DFT results

Q: What does CHGNet 0.3.0 (machine-learned potential) give for Ba4FeNiO8 [Pc] ((001) biaxial strain, ε = +2.25%)?
A: The volume is 18.1 Å³ per atom.

Q: What does PW91 give for Au5Cu [R32]?
A: The volume is 17.1 Å³ per atom.

Task: estimate the GGA-PBEsol result for Mg2Cd2CaZnO6 [Cm].
Answer: volume 14.0 Å³ per atom

Task: estimate the GGA-PBE result for ordered PbS0.5Se0.5 [R-3m].
Answer: volume 28.4 Å³ per atom

Task: estimate the EAM (force field) result for Fe2CoPd [P4/mmm] (-3.6% uniaxial strain along [001]).
Answer: volume 12.3 Å³ per atom

Q: What does PET-OMAD-S (machine-learned potential) give for titania [P6_222]?
A: The volume is 19.6 Å³ per atom.
Experimentally, TiO2 (P42/mnm) has a volume of 10.38 Å³/atom (diffraction).

Q: What does PET-OMat-S (machine-learned potential) give for hexagonal close-packed rhenium ([1-100] axis strained uniaxially by +0.8%)?
A: The volume is 15.1 Å³ per atom.
In experiments on unstrained Re (P63/mmc), the volume is 14.71 Å³/atom (diffraction).

Q: What does GGA-PBE give for D022 niobium trialuminide?
A: The volume is 16.0 Å³ per atom.